DFT results

Ag$_3$Cu$_2$NiSn$_2$ in R3m, external pressure of 12 GPa; SevenNet-l3i5 (machine-learned potential); volume per atom 15.3 Å^3/atom
Mg$_2$CdZn$_3$O$_6$ in Cm, under uniaxial strain of -2.25% in the [001] direction; DFT-r2SCAN; static dielectric constant 8.0
Mn3O4 in Fd-3m, at 8 GPa; SevenNet-l3i5 (machine-learned potential); volume per atom 10.8 Å^3/atom [experiment: Mn3O4 (I41/amd) at ambient pressure: volume = 11.22 Å³/atom (diffraction)]
Mo$_2$S$_3$Te in Imm2; PBE+D3(BJ); CBM effective mass 0.64 mₑ